Calculated properties

Na2SnO3 (C2/c) by DD-RSH-CAM => calculated direct gap Eg,dir 5.922 eV
YAuInAl4 (P4/mmm) by GGA-PBEsol (remark: without LO-TO splitting) => top zone-centre optical mode 318 cm^-1
CrMn2Ru (Fm-3m), cell parameters taken from CrMn2Ni by r2SCAN+rVV10 (remark: doubtful: a control may not isolate what it is meant to, or may not be quite as described) => near-Fermi-level density of states (DOS, window half-width ≈ 0.2 eV) 1.608 states/eV per atom, average electron speed at the Fermi level 2.873 10⁵ m/s, spin polarization near the Fermi level -18.49 %, largest local spin magnetic moment μ_spin 3.158 μB
Li2Al2Se3Te (C2) by rMGGAC => calculated VBM–CBM gap 3.6 eV
Ag4Ni (Fmmm) by GGA-PBEsol => calculated VBM–CBM gap 0.0 eV
MgPbSn2S3Se (Pm) by GGA-PBEsol => bulk elastic modulus 44 GPa
Ca5OSe4 (I-4m2), on the lattice of Cd5OSe4 by HSE => calculated VBM–CBM gap 3.9 eV
PbH2CdO2Cl2 (P3m1) by HSE => lowest zone-center optical phonon frequency (negative if imaginary) 31.15 cm^-1
LaYPtZn (Amm2) by r2SCAN+SOC => formation energy -0.8 eV per atom
MoSi2-type Ti2Pd (I4/mmm), under uniaxial strain of -2.25% in the [100] direction, other dimensions fixed by r²SCAN => lowest zone-center optical phonon frequency (negative if imaginary) 158.0 cm^-1
LaRhP (P-6m2) by GGA-PBEsol => c13 81.68 GPa, c33 153.8 GPa, c44 35.86 GPa, intraband plasma frequency ωp (isotropic average) 4.369 eV, ab-plane unscreened plasma frequency 5.150 eV, ħω_p,c 2.054 eV
VP (Cmcm) by GGA-PBEsol => mean atomic volume 12 A^3/atom; vs observed: VP (P63/mmc): volume 13.62 Å³/atom (diffraction)